HSE06@PBE run on Li2CaPbO4 (I-42m) finished: theoretical band-gap energy = 3.08 eV
GW (G₀W₀@LDA) run on rock-salt BaS finished: theoretical band-gap energy = 3.61 eV; vs measured: band gap = 3.81 eV (NaCl type, single crystal, 2 K, indirect, X conduction band to Gamma valence band)
HSE06@PBE run on AlYO3 (P3m1) finished: theoretical band-gap energy = 4.62 eV
HSEsol run on B3 BeTe finished: theoretical band-gap energy = 2.55 eV; vs measured: band gap = 2.8 eV (indirect)
PBEsol run on GaYN2 (P-4m2) finished: theoretical band-gap energy = 0.37 eV
HSE06 run on NiAsSe (P213) finished: theoretical band-gap energy = 0.00 eV
GW (G₀W₀@PBEsol) run on layered LiCoO2 finished: theoretical band-gap energy = 1.86 eV
GW (G₀W₀@PBE) run on marcasite-type FeSe2 finished: theoretical band-gap energy = 0.69 eV; vs measured: band gap = 1.0 eV (orthorhombic)
HSE06@PBE run on RbAg3Br4 (Pm-3m) finished: theoretical band-gap energy = 2.07 eV
PBEsol run on alpha-quartz SiO2, +2.4% [0001] uniaxial strain finished: theoretical band-gap energy = 5.65 eV; vs measured: unstrained SiO2 (quartz, P3121): band gap = 9.0 eV (approximate)
HSE06@PBE run on RbO3I (R3m) finished: theoretical band-gap energy = 3.84 eV; vs measured: optical gap = 4.0 eV (at an unstated temperature)
PBE+SOC run on ordered In0.5Ga0.5N (R3m), +3% [0001] uniaxial strain (remark: doubtful: so small a gap may close between the k-points) finished: theoretical band-gap energy = 0.05 eV; vs measured: In0.5Ga0.5N (alloy, wurtzite, P63mc): band gap = 1.75 eV (film, 295 K, optical absorption)
HSE06 run on diamond cubic Si (Fd-3m) finished: theoretical band-gap energy = 1.17 eV; vs measured: band gap = 1.12 eV (diamond cubic, 300 K, absorptance spectroscopy with Tauc analysis)
PBEsol run on Al, (110) biaxial strain, ε = +1% finished: theoretical band-gap energy = 0.00 eV; vs measured: unstrained Al (Fm-3m): band gap = 0 eV (a metal, no gap)
SCAN run on famatinite-type In0.25Ga0.75P finished: theoretical band-gap energy = 1.79 eV
PBEsol run on ZrSiC2 (P3m1), -4.5% biaxial strain in the (0001) plane finished: theoretical band-gap energy = 0.00 eV
HSE06 run on antifluorite Rb2Se finished: theoretical band-gap energy = 2.77 eV
AM05 run on ZnCdS2 (P-4m2) finished: theoretical band-gap energy = 1.60 eV
HSE06@PBE run on CsCl-type CsI (Pm-3m) finished: theoretical band-gap energy = 4.94 eV; vs measured: band gap = 6.4 eV
revPBE run on WTaC2 (Pmm2) finished: theoretical band-gap energy = 0.00 eV
HSE06 run on wurtzite ZnS (P63mc), at 4 GPa finished: theoretical band-gap energy = 3.78 eV; vs measured: ZnS (2H, P63mc) at ambient pressure: band gap = 3.91 eV (2 K, gap at Gamma)
GW (G₀W₀@PBE) run on zinc-blende BeSe, at a pressure of 8 GPa finished: theoretical band-gap energy = 3.51 eV; vs measured: BeSe (adamantine, F-43m) at ambient pressure: band gap = 4.3 eV (300 K)
GW (G₀W₀@PBE) run on ordered In0.5Al0.5P (P3m1), using the GaAlP2 cell parameters finished: theoretical band-gap energy = 2.05 eV; vs measured: In0.5Al0.5P (alloy, F-43m): smallest direct gap = 2.61 eV (film, 6e+17 carriers per cm³, p-type cladding layer in laser structure, photoreflectance)
r2SCAN run on tetragonal PbTiO3 (P4mm) finished: theoretical band-gap energy = 2.06 eV